{"compound": "LuAl3O6", "space_group": "R3", "system": "-1.6% uniaxial strain along [1-100]", "method": "DFT-PBE", "computed smallest direct gap [eV]": 5.080}
{"compound": "SnSi2", "space_group": "P3m1", "method": "DFT-HSE06", "computed smallest direct gap [eV]": 0.697}
{"compound": "Al2PAs", "space_group": "P3m1", "method": "HSE06@PBE", "computed smallest direct gap [eV]": 2.604}
{"compound": "HfSn2GeO8", "space_group": "Imm2", "method": "DFT-HSE06", "computed smallest direct gap [eV]": 3.116}
{"compound": "thortveitite-type Mg2As2O7", "space_group": "C2/m", "method": "GW (G0W0@PBE)", "computed smallest direct gap [eV]": 5.619}
{"compound": "In3GaSe4", "space_group": "P3m1", "system": "+1% uniaxial strain along [1-100]", "method": "PBE0@PBE", "computed smallest direct gap [eV]": 1.543}
{"compound": "HgZnSn2O6", "space_group": "R3", "method": "PBE0@PBE", "computed smallest direct gap [eV]": 2.738}
{"compound": "GeHf5N8", "space_group": "Pm", "method": "DFT-PBEsol", "computed smallest direct gap [eV]": 1.380}
{"compound": "SiO2", "space_group": "P3121", "system": "+2.4% biaxial strain in the (0001) plane", "method": "DFT-r2SCAN", "computed smallest direct gap [eV]": 6.757, "experimental value": "unstrained SiO2 (P42/mnm): optical gap 8.75 eV (single crystal, 290 K, optical absorption threshold)"}
{"compound": "Ga3SbN4", "space_group": "Cm", "method": "HSE06@PBE", "computed smallest direct gap [eV]": 1.971}
{"compound": "ScInN2", "space_group": "R-3m", "system": "+1% biaxial strain in the (0001) plane", "method": "DFT-r2SCAN", "computed smallest direct gap [eV]": 1.967}
{"compound": "Zn3HgTe4", "space_group": "R3m", "method": "DFT-PBEsol", "computed smallest direct gap [eV]": 0.339}
{"compound": "HfPtS4", "space_group": "P2/m", "system": "+2% biaxial strain in the (100) plane, other dimensions held", "method": "GW (G0W0@PBE)", "remark": "doubtful: the step to a band edge, which was taken from another method's bands, may not hold here", "computed smallest direct gap [eV]": 1.602}
{"compound": "SnO2", "space_group": "Fd-3m", "method": "HSE06@PBE", "computed smallest direct gap [eV]": 3.234, "experimental value": "SnO2 (rutile, P42/mnm): band gap 3.5 eV"}
{"compound": "SnSe", "system": "two-dimensional (2D) nanosheet, +2.4% biaxial strain in its plane", "method": "HSE06@PBE", "computed smallest direct gap [eV]": 1.504}
{"compound": "AlB3N4", "space_group": "Imm2", "system": "at 1.5 GPa", "method": "r2SCAN+D3(BJ)", "computed smallest direct gap [eV]": 3.550}
{"compound": "CaC2-type BaC2", "method": "DFT-PBE", "computed smallest direct gap [eV]": 2.321}
{"compound": "CsCl-type RbI", "space_group": "Pm-3m", "method": "GW (G0W0@PBEsol)", "computed smallest direct gap [eV]": 5.761, "experimental value": "RbI (Fm-3m): band gap 5.8 eV"}
{"compound": "K2CuSb", "space_group": "Cmcm", "system": "-2% biaxial strain in the (001) plane", "method": "DFT-PBEsol", "computed smallest direct gap [eV]": 1.191}
{"compound": "Sr2CaO3", "space_group": "P-3m1", "system": "-2.4% biaxial strain in the (0001) plane", "method": "HSEsol", "computed smallest direct gap [eV]": 4.926}
{"compound": "Cd3Zn2Se5", "space_group": "R3m", "system": "+0.5% biaxial strain in the (11-20) plane", "method": "DFT-r2SCAN", "computed smallest direct gap [eV]": 1.069, "experimental value": "Cd0.6Zn0.4Se (alloy, hexagonal wurtzite, P63mc): band gap 2.2 eV (film, 300 K, optical transmission)"}
{"compound": "Rb2Zn3N2Te", "space_group": "P6/mmm", "method": "HSE06@PBE", "computed smallest direct gap [eV]": 1.455}
{"compound": "Y3Sc2AlN6", "space_group": "P3m1", "method": "DFT-PBE", "computed smallest direct gap [eV]": 0.985}
{"compound": "CdCl2", "space_group": "R-3m", "system": "+3% biaxial strain in the (0001) plane", "method": "PBE+D3(BJ)", "computed smallest direct gap [eV]": 3.264, "experimental value": "unstrained CdCl2 (R-3m): band gap 6.4 eV (single crystal, near-normal-incidence reflectance)"}
{"compound": "cubic LaAlO3", "space_group": "Pm-3m", "method": "revPBE+D3(BJ)", "computed smallest direct gap [eV]": 3.550, "experimental value": "LaAlO3 (perovskite, R-3c): band gap 5.6 eV"}
{"compound": "wurtzite GaAs", "space_group": "P63mc", "method": "PBEsol0", "computed smallest direct gap [eV]": 1.670, "experimental value": "GaAs (cubic, F-43m): band gap 1.42 eV (direct)"}
{"compound": "cubic KNbO3", "method": "GW (G0W0@PBE)", "computed smallest direct gap [eV]": 2.988}
{"compound": "GeSiC2", "space_group": "R3m", "system": "+1% biaxial strain in the (11-20) plane, other dimensions held", "method": "GLLB-SC", "computed smallest direct gap [eV]": 3.673}
{"compound": "Ag4FCl3", "space_group": "P4/mmm", "system": "-1% biaxial strain in the (110) plane", "method": "DFT-PBE", "computed smallest direct gap [eV]": 2.033}
{"compound": "Ga4PAs2Sb", "space_group": "Pmm2", "method": "DFT-PBEsol", "computed smallest direct gap [eV]": 0.263}
{"compound": "δ-GaSe", "space_group": "P63mc", "method": "r2SCAN+D4", "computed smallest direct gap [eV]": 1.260, "experimental value": "GaSe (P63mc): band gap 3.0 eV (film, 2 layers, 77 K, scanning tunnelling spectroscopy)"}
{"compound": "K4SnS4", "space_group": "P-43m", "method": "DFT-PBE", "computed smallest direct gap [eV]": 1.895}